Calculated properties

## Hf<sub>3</sub>NbO<sub>8</sub> [Cmmm], under uniaxial strain of +2% in the [001] direction
HSE12s results
remark: doubtful: a missing or small moment may come from starting with too little spin, or none
average DOS within approximately ±0.4 eV of the Fermi level: 0.234 states/eV per atom

## powellite (calcium molybdate), (100) biaxial strain, ε = +0.8%
r2SCAN meta-GGA results
effective mass of electrons: 2.68 m_e

## SrMg2Sb2O8 [R-3]
GGA-PBEsol results
formation energy: -2.02 eV/atom

## Al<sub>2</sub>GeS [I-42d], under 6 GPa
HSE06 hybrid DFT results
calculated lowest direct band-gap energy E<sub>dir</sub>: 2.090 eV
hole eff. mass (directional harmonic avg.): 0.512 m_e
median optical transition energy E<sub>med</sub>: 4.927 eV

## MoBr3 [Pm-3m]
AM05 results
remark: not the ground state
mean atomic volume: 31.8 Å³ per atom
experiment: MoBr3 (Pmmn): volume = 28.53 Å³/atom (diffraction)

## SrBiFeNbO<sub>6</sub> [R3], (0001) biaxial strain, ε = -1.5%
r2SCAN meta-GGA results
out-of-plane strain ε<sub>⊥</sub> for the (0001) orientation: 1.163 %

## InAsF<sub>6</sub> [R-3]
SevenNet-l3i5 (machine-learned potential) results
formation energy: -2.14 eV/atom

## B<sub>2</sub>NP, 2D form, constrained to the B<sub>2</sub>NAs lattice
r2SCAN meta-GGA results
average nearest-neighbor distance: 1.572 Å
geometric thickness (center to center of the outermost atoms): 1.836 Å
mean distance d<sub>avg</sub> of the 3 nearest atoms from the P site: 1.899 Å

## Hf<sub>3</sub>Zr<sub>2</sub>N<sub>4</sub> [C2/m]
rev-vdW-DF2 results
average DOS within approximately ±0.2 eV of the Fermi level: 0.366 states/eV per atom

## CoNi3Al2 [Pmmm], spins parallel
DFT-LDA results
net magnetic moment μ: 0.27 μ_B/atom

## Pt<sub>2</sub>AgCu<sub>2</sub> [I4mm]
DFT-LDA results
average DOS within approximately ±0.2 eV of the Fermi level: 0.722 states/eV per atom

## SrNi<sub>2</sub>O<sub>3</sub> [Cmmm]
PET-OMat-S (machine-learned potential) results
Hill shear modulus: 50.35 GPa
Hill Young's modulus E<sub>H</sub>: 125.6 GPa
Poisson's ratio ν<sub>H</sub> in the Hill approximation: 0.248
longitudinal sound speed in the polycrystalline material: 5.357 km s⁻¹
transverse acoustic velocity v<sub>T</sub> in polycrystalline form: 3.103 km s⁻¹
Debye temperature Θ<sub>D</sub> from the average sound velocity: 431.8 K

## PbTi<sub>3</sub>O<sub>7</sub> [P2<sub>1</sub>/m], uniaxial strain ∥ [010]: +3%, transverse dimensions constant
r2SCAN meta-GGA results
average nearest-neighbor distance: 1.930 Å
shortest bond length from Ti to its first coordination sphere: 1.774 Å
maximum first-shell Ti–neighbour separation r<sub>max</sub>: 2.297 Å

## zinc-blende magnesium telluride
r2SCAN meta-GGA results
mean atomic volume: 33.7 Å³ per atom
experiment: MgTe (P63mc): volume = 33.00 Å³/atom (diffraction)

## GaBr2I [P63/mmc]
MVS results
effective mass of electrons: 0.77 m_e

## diyttrium carbide [R-3m]
HISS results
Debye temperature Θ<sub>D</sub> from the average sound velocity: 359.0 K